DFT results

Task: estimate the r²SCAN result for LiMgPaS4 (Imma).
Answer: mean atomic volume 22.8 Å³/atom

Q: What does r2SCAN+rVV10 give for Rb6AuH3Cl2 (C2/m)?
A: The mean atomic volume is 31.6 Å³/atom.

Task: estimate the r2SCAN+U result for Cu2FeGaO4 (#164).
Answer: mean atomic volume 11.1 Å³/atom

Q: What does r2SCAN+U give for Cu3CrO6 (#146)?
A: The mean atomic volume is 9.7 Å³/atom.

Q: What does r²SCAN give for CaLa4Y2 (#166)?
A: The mean atomic volume is 37.6 Å³/atom.

Task: estimate the r2SCAN+rVV10 result for Sn3AsTeSe (P21/m).
Answer: mean atomic volume 27.7 Å³/atom

Task: estimate the r²SCAN result for Ti2VPd (Ama2).
Answer: mean atomic volume 15.4 Å³/atom

Task: estimate the r²SCAN result for BaIrAl4 (#51).
Answer: mean atomic volume 21.6 Å³/atom

Task: estimate the r²SCAN result for CeOs4B4 (P42/n).
Answer: mean atomic volume 12.7 Å³/atom

Q: What does r²SCAN give for CsAg2GaF6 (#148)?
A: The mean atomic volume is 17.0 Å³/atom.

Task: estimate the r²SCAN result for NbReSi (#46).
Answer: mean atomic volume 15.0 Å³/atom

Q: What does r²SCAN give for K2Hf(AsO4)2 (P-3)?
A: The mean atomic volume is 17.1 Å³/atom.

Q: What does r²SCAN give for Ca2SnO2Se2 (#12)?
A: The mean atomic volume is 19.6 Å³/atom.

Q: What does r²SCAN give for Sr2Ir4GeAs3 (#115)?
A: The mean atomic volume is 18.6 Å³/atom.

Task: estimate the r²SCAN result for Dy2Fe3Si5 (#128).
Answer: mean atomic volume 14.5 Å³/atom

Task: estimate the r2SCAN+U result for ZnMnP2O7 (P-1).
Answer: mean atomic volume 11.1 Å³/atom

Task: estimate the r²SCAN result for SrRu2Zn2C (#123).
Answer: mean atomic volume 16.0 Å³/atom

Q: What does r2SCAN+rVV10 give for C17H10F4N2 (P-1)?
A: The mean atomic volume is 9.4 Å³/atom.

Task: estimate the r²SCAN result for Pd4PtIn (Cmmm).
Answer: mean atomic volume 15.7 Å³/atom

Task: estimate the r2SCAN+rVV10 result for CeS3 (#63).
Answer: mean atomic volume 24.9 Å³/atom

Task: estimate the r2SCAN+rVV10 result for RbLiThSe3 (#63).
Answer: mean atomic volume 29.4 Å³/atom

Task: estimate the r2SCAN+rVV10 result for LaSnOTe2 (P4/nmm).
Answer: mean atomic volume 28.0 Å³/atom

Q: What does r²SCAN give for Ba2SrIn (P4mm)?
A: The mean atomic volume is 49.9 Å³/atom.

Task: estimate the r²SCAN result for ZrMnRu2 (#123).
Answer: mean atomic volume 15.4 Å³/atom

Q: What does r2SCAN+rVV10 give for C12H16O4 (#2)?
A: The mean atomic volume is 8.4 Å³/atom.
As measured, it has a volume of 9.15 Å³/atom (301 K, diffraction).

Q: What does r²SCAN give for ScPd2Sb (#139)?
A: The mean atomic volume is 17.7 Å³/atom.

Q: What does r²SCAN give for CaCo2Si2N (I4/mmm)?
A: The mean atomic volume is 13.5 Å³/atom.

Q: What does r²SCAN give for Sr6Gd2Al4O15 (#5)?
A: The mean atomic volume is 14.6 Å³/atom.

Task: estimate the r2SCAN+rVV10 result for Ba3Zr2S7 (Cmmm).
Answer: mean atomic volume 26.1 Å³/atom
In the lab, Ba3Zr2S7 (I4/mmm) shows a volume of 26.55 Å³/atom (295 K, diffraction).

Task: estimate the r2SCAN+rVV10 result for Sr2GaSiP (#11).
Answer: mean atomic volume 27.8 Å³/atom

Task: estimate the r²SCAN result for Nd10S19 (#86).
Answer: mean atomic volume 22.5 Å³/atom

Q: What does r2SCAN+rVV10 give for C5H4N2O5Sr (#14)?
A: The mean atomic volume is 9.7 Å³/atom.